Computed values

crystal; symmetry; theory; remark; result; observed
TcLi3O5; P-1; r2SCAN+rVV10; -; average volume per atom 9.3 Å3/atom; -
spinel zinc cobaltite; -; HSE06; -; calculated direct band gap 4.04 eV; ZnCo2O4 (Fd-3m): optical gap 2.26 eV (film, optical transmission)
HfK2O3; Pnma; HSE06; -; "calculated direct band gap 5.13 eV; mass density 4.72 g/cc; energy above the convex hull of competing phases -24 meV atom⁻¹"; -
WO2Br2 (tungsten dibromide dioxide); Pmc2_1; r2SCAN+D4; -; E_f -1.55 eV per atom; WO2Br2 (phase not stated): formation enthalpy -170.3 kcal/mol (298 K)
GaP doped to 10^17.5 atoms/cm³ with zinc and to 10^17.3 atoms/cm³ with sulfur (grown at 1000 °C, anion share 0); -; VASP (PBEsol); -; "log₁₀ of the hole density in cm⁻³ 17.01; log10 of the number of compensating elementary charges per cm³ 17.3; log10 of the solubility limit in cm⁻³ 19.87; dopant chemical potential relative to saturation -0.766 eV"; -
Os3Au on Ru(0001) at a strain of −1%, a temperature of 300 °C and a pressure of 10000 Pa; -; our DFT code (PBE); counted from water less hydrogen; ΔE_O -0.21 eV; -
LiInO2; I41/amd; r2SCAN+rVV10, averaged at 300 K; -; avg. mh* 1.31 m0; -
Pd6GdCa; Pmma; r²SCAN; -; E_f -0.69 eV per atom; -